First-principles data

Ti2IrPtGe2 (P-4m2, No. 115) by DFT-LDA => V/N 16.8 Å3/atom
AlNbO4 (aluminum niobate) (Cmmm, No. 65) by GGA-PBEsol => longitudinal acoustic velocity (polycrystalline average) 8.761 km/s, polycrystalline shear wave velocity 4.904 km/s, Debye characteristic temperature from elastic data 746.6 K
delafossite PdCoO2 by PBEsol+DMFT => maximum dynamically screened moment of a d shell in the paramagnetic state 0.070 Bohr magnetons, instantaneous d-shell moment (maximum over sites) 1.029 Bohr magnetons, quasiparticle mass renormalization 1.229
BaSrCa2P2O (I4mm, No. 107), ε = +1% along [001], all other strain components zero by HSE => minimum optical phonon frequency ω_min at the Γ point (imaginary modes negative) 81.73 1/cm
CaTi2Ir2 (I4/mmm, No. 139) by GGA-PBEsol => B0 138 GPa
GaAlB2N4 (Amm2) by PET-OMat-S (machine-learned potential) => V/N 8.4 Å3/atom
Sc3Hf2AlRh6 (Immm), -3.6% biaxial strain in the (010) plane, other dimensions held by HSE => electronic DOS in a window of about ±0.4 eV centered on the Fermi energy 0.444 states/eV per atom, energy difference ΔE with respect to the unstrained lattice 51.97 meV atom⁻¹, half-trace of the in-plane stress tensor (compression negative) -15.07 GPa
In3Ga5Se5S3 (P3m1), -0.75% biaxial strain in the (0001) plane by HSE06+D3(BJ) (remark: without LO-TO splitting) => maximum zone-center phonon frequency (no LO-TO splitting) 336 1/cm
HfTi3Zn2 (P-3m1), on the lattice of HfTi3Al2 by HSE => net magnetization 0.67 μ_B/atom
ordered Ge0.3Si0.7 (Imm2, No. 44) by r²SCAN (remark: without LO-TO splitting) => maximum zone-center phonon frequency (no LO-TO splitting) 502 1/cm [expt.: Ge0.3Si0.7 (alloy, Fd-3m): highest zone-centre phonon 499 cm⁻¹ (film, Raman)]
Fe3GaAl2 (P4/mmm, No. 123), (001) biaxial strain, ε = -3.6% by AM05 => V/N 11.2 Å3/atom
WCu4 (I4/m, No. 87) by vdW-DF3-opt1 => calculated band gap 0.00 eV
As2Se3 (arsenic triselenide) (R-3m, No. 166), (0001) biaxial strain, ε = +2.4% by DFT-LDA => energy difference ΔE with respect to the unstrained lattice 8.906 meV atom⁻¹, half-trace of the in-plane stress tensor (compression negative) 2.730 GPa
ordered K0.5Li0.5BO2 (I-4, No. 82) by r²SCAN => electron band mass 0.66 m_0
WAs2 (P63/mmc) by HSE12s => minimum optical phonon frequency ω_min at the Γ point (imaginary modes negative) 55.80 1/cm
CuAl2-type Ta2Ni (I4/mcm, No. 140) by HSE => minimum optical phonon frequency ω_min at the Γ point (imaginary modes negative) 62.75 1/cm
Mg2Pb3S5 (R-3m, No. 166), uniaxial strain ε = +2% along [1-100] by r²SCAN => energy difference ΔE with respect to the unstrained lattice 1.936 meV atom⁻¹, uniaxial stress σ (positive in tension) 1.339 GPa
WAlO4 (C2/m, No. 12) by PET-OMAD-S (machine-learned potential) (remark: without LO-TO splitting) => maximum zone-center phonon frequency (no LO-TO splitting) 861 1/cm
K3Ta2PO9 (P-3m1, No. 164) by DSH+SOC => calculated minimum direct energy gap 5.084 eV
beta-silicon nitride, ε = +2% along [0001], all other strain components zero by SG4 => energy difference ΔE with respect to the unstrained lattice 6.653 meV atom⁻¹, uniaxial stress σ (positive in tension) 10.19 GPa
NiCo2Pt (P4/mmm, No. 123) by SevenNet-l3i5 (machine-learned potential) (remark: without LO-TO splitting) => maximum zone-center phonon frequency (no LO-TO splitting) 262 1/cm
Nb5Ag (Cmmm, No. 65) by HSE => V/N 17.8 Å3/atom
BaPt2As (I-42d), -1% uniaxial strain along [110] by HSE => energy difference ΔE with respect to the unstrained lattice 0.241 meV atom⁻¹, uniaxial stress σ (positive in tension) -0.292 GPa
Mg2HfRh4In (P4/mmm, No. 123) by SCAN+rVV10 => V/N 15.2 Å3/atom